Calculated properties

We ran rev-vdW-DF2 on B2 YMg in Pm-3m and found that its volume is 27 A^3/atom. In the lab, it shows a volume of 27.20 Å³/atom (diffraction). We ran DFT-r2SCAN on KCu4AsS4 in #4 and found that its volume is 19 A^3/atom. Experiment gives KCu4AsS4 (P21) a volume of 19.65 Å³/atom (293 K, diffraction).